crystal	symmetry	system	method	formation enthalpy [eV/atom]	measured
Mg3CuGa3	#44	-	r2SCAN	-0.15	-
Pd2As	#189	-	r2SCAN	-0.36	-
Cu5Al	#189	-	r2SCAN	-0.14	-
SrBeSbH	#129	-	r2SCAN+rVV10	-0.57	-
Ba2CdAs2	#36	-	HSE06+D3	-1.13	-
CuSbP2Te6	R-3	-	r2SCAN+rVV10	0.06	-
ZrRu3O8	#71	-	r2SCAN	-1.74	-
La5PSe4	I4/mmm	-	r2SCAN+rVV10	-2.21	-
ThCoSn	P-62m	-	r2SCAN	-0.43	-
ordered In0.125Ga0.875Sb	#216	-	r2SCAN	-0.23	-
ordered AlSb0.5P0.5	#122	-	HSE06	-0.47	-
K2Ca(SeO3)2	#166	-	r2SCAN+rVV10	-1.85	-
Bi3InS6	#11	-	r2SCAN+rVV10	-0.52	-
Pt15GaB16	#8	-	r2SCAN	-0.16	-
Cu2GeTe2S	#44	-	r2SCAN+rVV10	-0.16	-
La2MgCo2	#65	-	r2SCAN	-0.03	-
BaAgSF	#129	-	r2SCAN+rVV10	-2.30	-
Ag7Cd5Si4S16	#1	spin-restricted	r2SCANh	-0.58	-
LiMg6CrO8	#123	-	HSE06	-2.65	-
CuNbO3	C2/m	-	HSE06	-2.07	-
ordered BaZr0.75Ti0.25O3	#107	-	r2SCAN	-3.54	-
Nd5Ir3	#140	-	r2SCAN	-0.60	Nd5Ir3 (P4/ncc): formation enthalpy = -477.6 kJ/mol (powder, direct synthesis calorimetry)
BaBeS2	#122	-	HSE06	-1.62	-
GdGa6	P4/nbm	-	r2SCAN	-0.34	-